First-principles data

| Compound | Symmetry | Case | Method | Remark | Phonon-limited resistivity at 300 K [μΩ cm] | experimental value |
|---|---|---|---|---|---|---|
| CHfSeZr | P6̄m2, No. 187 | same cell size and shape as HfZrCS | DFT (r2SCAN) | - | 14.1 | - |
| NiRh2 | I4/mmm | - | DFT-PBEsol | - | 8.1 | - |
| SSb₂Y₃ | P3̄m1, No. 164 | - | DFT (r2SCAN) | - | 39.9 | - |
| CaPt₂ScTi | I4̄m2, No. 119 | - | DFT (r2SCAN) | - | 47.8 | - |
| Ta2WMo2 | I4mm | - | DFT (r2SCAN) | - | 5.4 | - |
| As₂CuPtSr₂ | P6̄m2, No. 187 | - | DFT-PBEsol | doubtful | 42.8 | - |
| SnW | P6/mmm, No. 191 | same cell size and shape as VSn | DFT-PBEsol | - | 15.4 | - |
| AlW₃Zr₂ | R3̄m, No. 166 | - | DFT-PBEsol | - | 26.6 | - |
| CaV2Ga4 | I4/mmm | - | DFT-PBEsol | - | 37.4 | - |
| Ag₃ScY₂ | P4/mmm, No. 123 | - | DFT-PBEsol | - | 21.8 | - |
| BaGa₂Ni | R3̄m, No. 166 | - | DFT-PBEsol | - | 35.3 | - |
| NTi₆ | P3̄1m, No. 162 | - | DFT (r2SCAN) | - | 98.4 | - |
| Rh7Pt | Fm-3m | - | DFT (r2SCAN) | - | 6.0 | - |
| IrNb₂Pd | P4/mmm, No. 123 | - | DFT-PBEsol | - | 17.7 | - |
| Al₂C₂MoW₃ | P3m1, No. 156 | - | DFT (r2SCAN) | - | 27.7 | - |
| C₃Si₃Ti₂W₄ | P3m1, No. 156 | - | DFT-PBEsol | - | 71.0 | - |
| Hf4PtPd | P4/mmm | - | DFT (r2SCAN) | - | 16.8 | - |
| BaLi₂Ni₃ | P6/mmm, No. 191 | - | DFT-PBEsol | - | 29.1 | - |
| C₂TiV | R3̄m, No. 166 | - | DFT (r2SCAN) | - | 28.3 | - |
| AlC₂SeTi₄ | P6̄m2, No. 187 | - | DFT (r2SCAN) | - | 17.5 | - |
| Ba₂LiNbO₆ | Fm3̄m, No. 225 | - | DFT (r2SCAN) | doubtful: a missing or small moment may come from starting with too little spin, or none | 195.5 | - |
| InPd | P2₁3, No. 198 | - | DFT (r2SCAN) | - | 12.2 | - |
| Lu3GeS2 | P-3m1 | - | DFT (r2SCAN) | - | 31.8 | - |
| As₂BaRh | R3̄m, No. 166 | - | DFT-PBEsol | - | 31.1 | - |
| WMoGe4 | C2/m | - | DFT-PBEsol | - | 34.2 | - |
| CTaW | Cm, No. 8 | - | DFT-PBEsol | - | 32.6 | - |
| C₄V₃W | Pmm2, No. 25 | same cell size and shape as WMo₃C₄ | DFT-PBEsol | doubtful | 100.2 | - |
| TaRuGe | P-6m2 | - | DFT (r2SCAN) | - | 29.1 | - |
| C₂MgSbV₄ | P6̄m2, No. 187 | - | DFT (r2SCAN) | - | 72.6 | - |
| CaIrRuSi₂ | I4̄m2, No. 119 | - | DFT (r2SCAN) | - | 24.9 | - |
| ruthenium diboride (RuB₂) | Pmmn, No. 59 | -0.5% biaxial strain parallel to (010) | DFT-PBEsol | - | 28.4 | unstrained RuB2 (orthorhombic layered, puckered boron honeycomb, Pmmn): resistivity = 22.5 μΩ cm (315 K, electrical transport) |
| InTiZr₂ | P4/mmm, No. 123 | - | DFT (r2SCAN) | - | 51.4 | - |